MgGa2GeN4 [I-4, no. 82]; DFT-PBEsol; static relative permittivity 9.9
ordered AlP0.5As0.5 [I-42d, no. 122]; DFT-PBEsol; static relative permittivity 11.0
Cs2GeH6 [Fm-3m, no. 225]; DFT-PBEsol; static relative permittivity 6.9
MgZn2S3 [I-4m2, no. 119]; DFT-PBEsol; static relative permittivity 8.2
B4PN3 [Cm, no. 8]; DFT-PBEsol; static relative permittivity 8.9
half-Heusler TiNiGe; DFT-PBEsol; static relative permittivity 27.8
HfPdPb [F-43m]; DFT-PBEsol (remark: doubtful); static relative permittivity 26.1
ordered Mg0.75Cd0.25Te [Cm, no. 8]; DFT-PBEsol; static relative permittivity 8.6
SrF2 [Fm-3m, no. 225], lattice fixed to that of BaF2; DFT-PBEsol; static relative permittivity 16.9; vs lab value: SrF2 (Fm-3m): static permittivity = 6.46 (at 300 K, by the method of substitution, on single crystals)
BeZnS2 [P3m1, no. 156]; DFT-PBEsol; static relative permittivity 8.1
Cu3ScGa2O6 [C2/m]; DFT-PBEsol; static relative permittivity 12.4
Ca2AsI [R-3m, no. 166]; DFT-PBEsol; static relative permittivity 12.7
α-CsCl [Pm-3m, no. 221]; DFT-PBEsol; static relative permittivity 8.3; vs lab value: static permittivity = 7.2
ordered Sc0.5Al0.5N [R-3m, no. 166], sheared by +1.12% between the [0001] and [11-20] axes; DFT-PBEsol; static relative permittivity 31.4
KInSe2 [I4/mcm, no. 140]; DFT-PBEsol; static relative permittivity 10.2
rock-salt BaS [Fm-3m], -2.4% biaxial strain in the (110) plane, other dimensions held; DFT-PBEsol; static relative permittivity 13.5; vs lab value: unstrained BaS (Fm-3m): static permittivity = 11.3
cubic Rb3Sb [Fm-3m, no. 225]; DFT-PBEsol (remark: doubtful); static relative permittivity 19.7
ordered Sr0.5Ca0.5Mg2Sb2 [C2/m, no. 12]; DFT-PBEsol (remark: doubtful); static relative permittivity 16.6
Al2ScInN4 [R-3m]; DFT-PBEsol; static relative permittivity 29.0
rock-salt SrS [Fm-3m, no. 225], +3% (111) biaxial strain; DFT-PBEsol; static relative permittivity 12.4; vs lab value: unstrained SrS (Fm-3m): static permittivity = 9.4
Ga2AlP2As [Cm, no. 8]; DFT-PBEsol; static relative permittivity 12.6
Cu3TaSe4 [P-43m, no. 215], lattice fixed to that of Cu3VSe4; DFT-PBEsol; static relative permittivity 8.1
B4PAsSb2 [I-42m, no. 121]; DFT-PBEsol (remark: doubtful); static relative permittivity 11.4
ScYN2 [R3m, no. 160]; DFT-PBEsol; static relative permittivity 13.3